DFT results

1. SrS3 (Aea2), +2.4% biaxial strain in the (001) plane: HSE06 theoretical smallest direct gap 2.196 eV, hole mass (harmonic mean over directions) 0.747 m_e, energy relative to the unstrained cell 4.349 meV/atom, mean in-plane stress, positive in tension 1.232 GPa
2. trigonal Ti₂CN (P3m1): LDA (remark: doubtful: it includes the strain energy of another functional's geometry) energy relative to the P-3m1 order with 33% unlike pairs 7.433 meV/atom
3. tetragonal W₄Ni (I4/m), under biaxial strain of -1% in the (001) plane: r²SCAN density of states within about 0.2 eV of the Fermi level 0.756 states/eV per atom, energy relative to the unstrained cell 3.237 meV/atom, mean in-plane stress, positive in tension -3.421 GPa
4. tetragonal SrPdSb₃ (I4mm): OFR2 formation energy -0.53 eV per atom
5. tetragonal Hf₄MoGa (P4/mcc), at the lattice parameters of Hf₄FeGa: PBEsol density of states within about 0.4 eV of the Fermi level 0.939 states/eV per atom
6. ilmenite-type CdTiO₃, under an applied pressure of 6 GPa: r²SCAN theoretical band gap 3.56 eV [measured: CdTiO3 (R-3): band gap 4.0 eV (film, 151.04 nm, UV-Vis transmission)]
7. rhombohedral InGa₂BAs₄ (R3m): r²SCAN volume 21.9 Å³ per atom
8. monoclinic Ni₃Ag₂Cu₂ (C2/m): PBEsol+DMFT largest lasting moment of a d shell in the paramagnet 0.324 μB, largest instantaneous moment of a d shell 0.995 μB, mass enhancement of the quasiparticles 2.186
9. BaPdAs (P-6m2): sX-LDA (remark: doubtful: the average over energy may be far from the value at the Fermi level itself, and can even change the other way) density of states within about 0.2 eV of the Fermi level 0.430 states/eV per atom
10. orthorhombic Cl (Cmce), under an applied pressure of 3 GPa: LDA theoretical band gap 2.42 eV
11. tetragonal Nb₅Au₃ (P4/mmm): PBEsol volume 17.1 Å³ per atom
12. rhombohedral Sn₇S₃SeTe₃ (R3m): SevenNet-0 (machine-learned potential) (remark: without LO-TO splitting) highest zone-center phonon frequency 203 cm⁻¹
13. trigonal Au₄Ga₃P₃ (P3m1): r²SCAN density 9.612 g/cm³, mean distance to the nearest neighbour 2.569 Å, lattice constant a 4.160 Å, lattice constant c 12.56 Å, mean distance from the P site to its first shell of neighbours 2.899 Å
14. orthorhombic WSi₂ (Pnma): PBEsol reflectance at 589 nm 45.93 %, refractive index at 589 nm 5.007, extinction coefficient at 589 nm 0.980, refractive index at 193 nm 2.462, extinction coefficient at 193 nm 3.819 [measured: WSi2 (C11b, I4/mmm): refractive index 3.369 (single crystal, at 400 nm, along c, reflectivity and ellipsometry)]
15. cubic Cs₂SiF₆ (Fm-3m): HSE06 mean electron effective mass 0.52 electron masses
16. monoclinic Na₄GaBr₅ (C2/m), at the lattice parameters of Na₄GaI₅: r²SCAN theoretical smallest direct gap 4.051 eV
17. hexagonal CuZnAs (P6₃mc): LDA (remark: doubtful: it includes the strain energy of another functional's geometry) formation energy 0.09 eV per atom
18. TaPd2Cu (P4/mmm), on the lattice of TaAu2Cu: HSE06 theoretical band gap 0.00 eV
19. rhombohedral Ga₄B₃N₆P (R3m): N12 mean electron effective mass 0.32 electron masses
20. monoclinic MnRh₂Pt₆ (C2/m): TM (remark: not the ground state) net magnetic moment 0.44 μB per atom
21. tetragonal Zr₄NiGa (P4/mcc): PBEsol formation energy -0.40 eV per atom
22. Ti4NbN4 (I4/m): r2SCAN-L volume 10.7 Å³ per atom
23. BaIrGeO6 (P312): N12 net magnetic moment 0.29 μB per atom
24. orthorhombic MnPt₅ (Cmmm): MACE-MPA-0 (machine-learned potential) lowest optical phonon at the zone centre (negative if imaginary) 85.61 cm⁻¹
25. Pt3SSe5 (P31m): r²SCAN theoretical band gap 0.00 eV
26. orthorhombic V₃RhPt₄ (Amm2), under an applied pressure of 12 GPa: PBEsol density of states within about 0.2 eV of the Fermi level 0.953 states/eV per atom
27. trigonal PdRu₆Sn₄ (P3m1): PBEsol+DMFT largest lasting moment of a d shell in the paramagnet 0.709 μB, largest instantaneous moment of a d shell 1.698 μB, mass enhancement of the quasiparticles 1.495
28. rhombohedral CrFe₃ (R-3m): LAK (remark: doubtful) density of states within about 0.2 eV of the Fermi level 0.681 states/eV per atom, mean Fermi velocity 3.162 10⁵ m/s, spin polarisation near the Fermi level 25.60 %, largest spin moment on one atom 2.588 μB
29. orthorhombic Mg₂La₃YO₈ (Amm2): HSE06 theoretical band gap 4.04 eV
30. orthorhombic BaSr₃O₃ (Imm2): PBEsol+D3(BJ) hole mass (harmonic mean over directions) 0.544 m_e
31. Heusler NbCo₂Al (Fm-3m), uniaxial ε_[001] = -1.5%, ε⊥ = 0: PBEsol mean distance to the nearest neighbour 2.539 Å, shortest distance from Al to its first shell of neighbours 2.539 Å, longest distance from Al to its first shell of neighbours 2.539 Å
32. monoclinic LaLuCu₂O₅ (Cm), +3.6% axial strain in the [010] direction: mBEEF theoretical band gap 0.00 eV